Computed values

| Crystal | Symmetry | Case | Theory | Remark | Result | experimental value |
|---|---|---|---|---|---|---|
| alpha-elemental nitrogen | Pa-3 | under an applied pressure of 0.5 GPa | HSE12 | doubtful: the result may owe much to the strain of another method's geometry | calculated E_gap 10.07 eV | N2 (Pa-3): optical gap 8.5 eV (film, 6 K, VUV absorption) |
| tetragonal Rb2SrCdP2 | P-4m2 | - | DFT-PBEsol | - | V/N 30.6 A^3/atom | - |
| monoclinic CoNiSi2 | P2_1 | ε_biax = +3.6% in the (010) plane | BLYP | - | calculated E_gap 0.00 eV | - |
| orthorhombic LaFeCo | Imma | - | vdW-DF-C09 | - | average DOS within approximately ±0.2 eV of the Fermi level 1.170 states/eV per atom; spin polarization around the Fermi energy -48.10 %; largest single-site spin moment (m_max) 2.168 μB | - |